Compound  Space group  Method  Incompressibility [GPa]  lab value
hexagonal LaRh3Ga2  P6/mmm  r2SCAN  152  -
tetragonal Sr2TeF2  I4/mmm  r2SCAN  51  -
tetragonal Ca2InPN4  I-4  r2SCAN  111  -
spinel cadmium indium sulfide  -  r2SCAN  73  bulk modulus = 78 GPa (powder, high-pressure X-ray diffraction)